Calculated properties

According to MACE-MPA-0 (machine-learned potential), CaFeCoP2 [I-4m2] has a bulk modulus of 47 GPa.
According to PBEsol, AuIn3Sb2Te2 [P-4m2] has a formation energy of -0.11 eV/atom.
According to PET-OMat-S (machine-learned potential), tetragonal VW2TiSi8 [P4/mmm] has a bulk modulus of 178 GPa.
According to PET-OMat-S (machine-learned potential), tetragonal LaPdSiN [P4/nmm] has an elastic constant C44 of 70.12 GPa, a Poisson's ratio (Hill average) of 0.316, a longitudinal speed of sound in a polycrystal of 5.314 km/s, a transverse speed of sound in a polycrystal of 2.756 km/s and an elastic Debye temperature of 357.9 K.
According to HSE06, tetragonal zinc silicon nitride (ZnSiN2) [I-42d] (biaxial ε∥ = +1%, (110) plane) has a volume of 10.4 Å³/atom.
At the r2SCAN+SOC level, V4In2CO [P-3m1] shows a volume of 13.5 Å³/atom.
At the r2SCAN level, tetragonal YCo2Ge2 [I4/mmm] shows a lattice constant a of 3.923 Å, a lattice constant c of 10.08 Å, a density of 7.533 g/cm³, a mean distance to the nearest neighbour of 2.463 Å, a shortest distance from Ge to its first shell of neighbours of 2.313 Å and a longest distance from Ge to its first shell of neighbours of 2.591 Å. Experiment gives it a = 3.97, c = 10.06 Å (ThCr2Si2-type tetragonal, 300 K, powder x-ray diffraction).
At the r2SCAN level, wolframite-type indium vanadate [P2/c] (biaxial ε∥ = +1.5%, (100) plane) shows a lattice constant a of 4.670 Å, a lattice constant b of 5.716 Å, a lattice constant c of 5.016 Å, a density of 5.702 g/cm³, a mean distance to the nearest neighbour of 1.836 Å and a shortest distance from In to its first shell of neighbours of 2.086 Å. Experiment gives unstrained InVO4 (phase not stated) a density of 4.61 g/cm³ (crystalline phase).
According to rev-vdW-DF2, orthorhombic SiS2 [Ibam] (+3.6% shear strain between [100] and [010]) has an energy relative to the unstrained cell of 1.189 meV/atom and a shear stress of 0.438 GPa.
According to mBEEF, La2IrGaSb [P4/mmm] (remark: doubtful: it includes the strain energy of another functional's geometry) has a formation energy of -0.91 eV/atom.
According to SevenNet-l3i5 (machine-learned potential), hexagonal NiVP2 [P6_3/mmc] (remark: without LO-TO splitting) has a highest zone-center phonon frequency of 348 cm-1.
At the LDA+SOC level, tetragonal cobalt distannide (CoSn2) [I4/mcm] (uniaxially strained by -1.2% along [100]) shows a density of states within about 0.2 eV of the Fermi level of 0.508 states/eV per atom.
At the r2SCAN+SOC level, La3P2Se [C2/m] shows a volume of 28.0 Å³/atom.
According to HSE06, orthorhombic TiMoGe4 [F222] has a density of states within about 0.2 eV of the Fermi level of 0.260 states/eV per atom.
According to PBEsol, monoclinic Hf2TiMoN4 [P2/m] has a bulk modulus of 297 GPa.
At the PBEsol level, tetragonal Sr2OTe [P4/nmm] shows a static dielectric constant of 13.7.
At the r2SCAN level, trigonal Ga2AlAs3 [P3m1] (under an applied pressure of 2 GPa) shows a lowest optical phonon at the zone centre (negative if imaginary) of 58.51 cm⁻¹, a mean lattice thermal conductivity at 300 K of 41.56 W/(m K), a lattice thermal conductivity across the c axis at 300 K of 45.09 W/(m K) and a mean lattice thermal conductivity at 300 K with a single isotope of each element of 42.25 W/(m K).
At the PBEsol+DMFT level, tetragonal Fe3Co4Ge [P4/mmm] (under an applied pressure of 8 GPa) shows a largest lasting moment of a d shell in the paramagnet of 2.487 μB and a largest instantaneous moment of a d shell of 2.722 μB.
At the MACE-MPA-0+D3(BJ) (machine-learned potential) level, rhombohedral ordered MoS0.5SeTe0.5 [R3m] shows a volume of 20.2 Å³/atom.
At the LDA level, monoclinic silver antimonate (AgSbO3) [C2/m] shows a volume of 13.7 Å³/atom. Measurements on AgSbO3 (Fd-3m) find a volume of 13.44 Å³/atom (298 K, diffraction).
According to r2SCAN+SOC, ZrTiAg2Cu2In2 [P-4m2] has a volume of 17.2 Å³/atom.
At the AM05 level, tetragonal GaAsS4 [I-4] (under an applied pressure of 4.5 GPa) shows a calculated smallest direct gap of 1.852 eV.
At the rVV10 level, 1T-SnSe2 [P-3m1] (at 2 GPa) (remark: without LO-TO splitting) shows a highest zone-center phonon frequency of 224 cm-1.
According to PBEsol, hexagonal NaIrTe2 [P6_3/mmc] (biaxial ε∥ = -0.75%, (0001) plane) has a volume of 25.5 Å³/atom.